Computed values

TaW3N4 [Amm2] / PET-OMAD-S (machine-learned potential) / lowest optical phonon frequency at Γ (imaginary shown as negative) 118.0 cm^-1
Al3As2Sb [I-4m2] / r2SCAN / mean atomic volume 25 A^3/atom
MnI2 [C2/m] / rev-vdW-DF2 / mean atomic volume 33 A^3/atom
Ag5NBr2 [R-3m] / r2SCAN / formation energy per atom 0.2 eV per atom
ThAu [Cmcm], (001) plane strained biaxially by +1.5%, remaining dimensions unchanged / r2SCAN / N(E) within ~0.2 eV of EF 1.074 states/eV per atom / Fermi-surface average of vF 3.294 10⁵ m/s / E_strained − E_unstrained 7.507 meV per atom / half-trace of the in-plane stress tensor (compression negative) 2.961 GPa
CoFe [Cmmm] / MACE-MPA-0 (machine-learned potential) / ΘD (elastic) 470.7 K
MnNiAgIn [P4mm] / PBE (remark: not the ground state) / formation energy per atom 0.2 eV per atom
TiMoN2 [P-3m1], in the ZrMoN2 lattice / PBE+SOC (remark: doubtful) / N(E) within ~0.2 eV of EF 0.334 states/eV per atom
CuGaO2 [R3m] / MS2 / N(E) within ~0.2 eV of EF 0.353 states/eV per atom / Fermi-surface average of vF 1.872 10⁵ m/s
Pb2Ge [Fm-3m] / r2SCAN / formation energy per atom 0.2 eV per atom
Pd / PBE / compression modulus 171 GPa [lab value: bulk modulus = 180.8 GPa (300 K)]
VCrB7C [Pm], +0.75% biaxial strain in the (001) plane / AM05 / N(E) within ~0.2 eV of EF 0.121 states/eV per atom / E_strained − E_unstrained 1.614 meV per atom / half-trace of the in-plane stress tensor (compression negative) 4.860 GPa
ZrWMo2N4 [P-3m1] / PBE (remark: doubtful: the k-mesh, or the interpolation on it, may be too coarse) / N(E) within ~0.2 eV of EF 0.392 states/eV per atom
Ta3Ga2 [P4/mbm], (110) plane strained biaxially by +2%, remaining dimensions unchanged / PET-OMat-S (machine-learned potential) / E_strained − E_unstrained 16.51 meV per atom / half-trace of the in-plane stress tensor (compression negative) 7.486 GPa
CoPd [Pmmn], (010) biaxial strain, ε = -0.75% / PBEsol / N(E) within ~0.2 eV of EF 1.102 states/eV per atom / spin polarization around the Fermi energy -75.20 % / max. atomic spin moment ms 1.834 μB / E_strained − E_unstrained 0.674 meV per atom / half-trace of the in-plane stress tensor (compression negative) -1.084 GPa [lab value: unstrained CoPd (phase not stated): ordered moment = 2 μB (for Co, neutron diffraction)]
BaSrZr2O6 [Amm2], initial space group Amm2 / PBE (remark: without LO-TO splitting) / highest phonon wavenumber at q = 0 (without LO–TO splitting) 725 cm^-1
FeCo3 [Pmm2], +1% biaxial strain in the (001) plane, other dimensions held / PBEsol / net magnetization 1.8 μ_B/atom
ScGe2SbSe5 [P3m1] / LDA / directionally averaged hole effective mass (harmonic mean) 0.582 mₑ / G_VRH 33.92 GPa / Hill-averaged Young's modulus 84.08 GPa / single-crystal elastic constant C11 110.9 GPa / single-crystal elastic constant C12 30.42 GPa
rhombohedral BaTiO3 / PBEsol (remark: doubtful) / CBM effective mass 1.02 mₑ [lab value: BaTiO3 (P4mm): electron mass = 6.5 m_e]
orthorhombic NiGe [Pnma], (001) biaxial strain, ε = +1.5% / PBE / length of lattice vector a 5.480 Å / b-axis lattice constant 3.536 Å / length of lattice vector c 5.748 Å / volumetric mass density 7.832 g/cm3 / mean nearest-neighbor separation 2.365 Å / shortest Ni–neighbor distance in the first coordination shell 2.365 Å [lab value: NiGe (Pnma): a = 5.4, b = 3.45, c = 5.85 Å (powder, X-ray diffraction, on the paper's own axes)]
Au2PCl [R3m] / PBE / mean atomic volume 23 A^3/atom
PbS2 [I4/mcm], (100) biaxial strain, ε = -0.5% / r2SCAN / mean atomic volume 24 A^3/atom
InGaAlP3 [P3m1] / PBEsol / length of lattice vector a 3.955 Å / length of lattice vector c 9.704 Å / volumetric mass density 3.845 g/cm3 / mean nearest-neighbor separation 2.384 Å / shortest P–neighbor distance in the first coordination shell 2.345 Å / longest P bond length in the first coordination shell 2.543 Å
WS3 [Pm-3m] / GFN1-xTB (tight binding) / mean atomic volume 25 A^3/atom